compound  space group  measured  theory  V(300 K) from r2SCAN with phonon contributions [A^3/atom]
beryllium orthosilicate  I-4  Be2SiO4 (R-3): volume = 8.82 Å³/atom (diffraction)  r2SCAN, at 300 K with vibrations  8.63
gamma-tantalum oxide nitride  -  volume = 13.51 Å³/atom (diffraction)  r2SCAN, at 300 K with vibrations  13.51